DFT results

Task: estimate the r2SCAN result for Rh4InSn3 [R3, #146].
Answer: formation energy -0.45 eV/atom

Task: estimate the r2SCAN result for a (0001)-oriented Sr3PbGa2Ta2O12 surface [R-3, #148].
Answer: surface energy 1.39 J/m2

Q: What does r2SCAN+rVV10 give for Na3VSe4 [P212121, #19]?
A: The volume is 24.7 Å³/atom.

Task: estimate the r2SCAN+rVV10 result for Ba2CBi [I-42d, #122].
Answer: magnetic moment 0.00 μB/atom

Q: What does r2SCAN give for Sr2CrRuO8 [I-4m2, #119]?
A: The mean surface energy of the equilibrium shape is 0.40 J/m², the share of the equilibrium shape on its main form of face is 69 %, the flatness of the equilibrium shape is 1, the elongation of the equilibrium shape is 1.85, the sphericity of the equilibrium shape is 0.83 and the formation energy of a 5 nm particle is -2.103 eV per atom.

Q: What does r2SCAN+rVV10 give for half-Heusler ZrCoSb?
A: The density is 8.17 g/cm³, the energy above competing phases is -220 meV/atom and the cohesive energy is 5.37 eV/atom.

Task: estimate the a hybrid's calculation of manganese's light (HSE06 ΔSCF on r2SCAN+U's structure, scaled to measurement) result for cesium magnesium phosphate [Pnma, #62].
Answer: energy of Mn²⁺'s emission 2.04 eV

Q: What does r2SCAN give for Sc2Fe2Br [P63/mmc, #194]?
A: The volume is 18.9 Å³/atom.

Q: What does r2SCAN give for Cd2Ti4N3 [P-6m2, #187]?
A: The formation energy is -1.36 eV/atom.

Q: What does r2SCAN give for Ge2IrO6 [Cmmm, #65]?
A: The volume is 9.8 Å³/atom.

Q: What does r2SCAN give for HgBe3Te4 [P63mc, #186]?
A: The shear modulus is 31 GPa and the Young's modulus is 77 GPa.

Q: What does r2SCAN give for a (011)-oriented PtGa surface [Pnma, #62]?
A: The work function is 4.36 eV.

Q: What does r2SCAN give for the (210) surface of WNiB [Pnma] (no spin)?
A: The work function is 5.01 eV.

Q: What does r2SCAN give for Na10TaW2SbS16 [I-4, #82]?
A: The magnetic moment is 0.00 μB/atom.

Task: estimate the HSE06 result for K8SiTe3F6 [Pm-3m].
Answer: formation energy -2.22 eV/atom

Q: What does a hybrid's calculation of manganese's light (HSE06 ΔSCF on r2SCAN+U's structure, scaled to measurement) give for CaWO4 [I41/a]?
A: The energy of Mn²⁺'s emission is 2.33 eV.